First-principles data

With CHGNet 0.3.0 (machine-learned potential), we obtain for auric oxide in Fdd2 (+2.4% uniaxial strain along [001]) an atomic volume of 14 A^3/atom. Measurements on unstrained Au2O3 (Fdd2) find a volume of 12.95 Å³/atom (diffraction).